Calculated properties

compound	symmetry	case	theory	remark	V/N [A^3/atom]	experimental value
Pb₄SSe₂Te	Pmm2, orthorhombic	-	PET-OMat-S (machine-learned potential)	-	31.1	-
Ti2HgI2Br2	C2/m	-	DFT-HSE06	doubtful: it relaxed to a cell whose proportions differ from the given one's by over 8%	33.8	-
Sc4AlGa3	Cm	-	PET-OMat-S (machine-learned potential)	-	20.1	-
RbK2Bi	Fm-3m	-	PET-OMAD-S (machine-learned potential)	-	40.0	-
Hf₅Cd	P4/mmm, tetragonal	+1% uniaxial strain along [100]	SevenNet-l3i5 (machine-learned potential)	-	22.3	-
Na₂UO₄	I4/mmm, tetragonal	-	r2SCAN+D3(BJ)	-	15.5	Na2UO4 (Pccn): volume = 14.49 Å³/atom (diffraction)
LaY₂NC₂	P3̄m1, trigonal	-	AM05	-	16.6	-
Ta7Mo	P4/mmm	-	DFT-r2SCAN	-	17.7	-
2H-Ag	-	-	DFT (LDA)	-	16.3	volume = 17.81 Å³/atom (diffraction)
cadmoselite (CdSe)	-	+0.5% biaxial strain in the (10-10) plane	DFT-PBEsol	-	28.4	unstrained CdSe (P63mc): volume = 28.05 Å³/atom (diffraction)
SnSTe	F4̄3m, cubic	-	TM	-	27.9	-
BaSrGa₂Al₂	P4mm, tetragonal	-	SevenNet-0 (machine-learned potential)	-	27.5	-
zinc-blende SiGe	F-43m	-	DFT-HSE06	-	21.4	-
In₃AlP₂As₂	P3m1, trigonal	-4.5% uniaxial strain along [1-100]	DFT-HSE06	-	25.1	-
Cd₄HgS₅	R3m, rhombohedral	-	DFT-r2SCAN	-	25.5	-
Li₃NbSeTe₃	R3m, rhombohedral	-	AM05	-	26.2	-
Fr₂AgGaF₆	Fm3̄m, cubic	-1.5% biaxial strain in the (111) plane	DFT-r2SCAN	-	17.4	-
Ir₅Al₄Ge	P4/mmm, tetragonal	-1% uniaxial strain along [110]	DFT-r2SCAN	-	13.6	-
Mo₃S₄Se₂	P3m1, trigonal	-	rev-vdW-DF2	-	18.6	-
Al₂SSe₂	I4₁md, tetragonal	-	DFT-r2SCAN	doubtful: two programs disagree under PBEsol	27.4	-
Sc₃Au₂Zn	P4/mmm, tetragonal	-	DFT-HSE06	-	19.3	-
CdZn₂S₃	Cc, monoclinic	-	DFT-r2SCAN	-	21.3	-
SnZn4S5	Imm2	-	DFT-PBEsol	-	21.2	-
Ba₃CuN₂O	P4/mmm, tetragonal	-	DFT (LDA)	-	20.1	-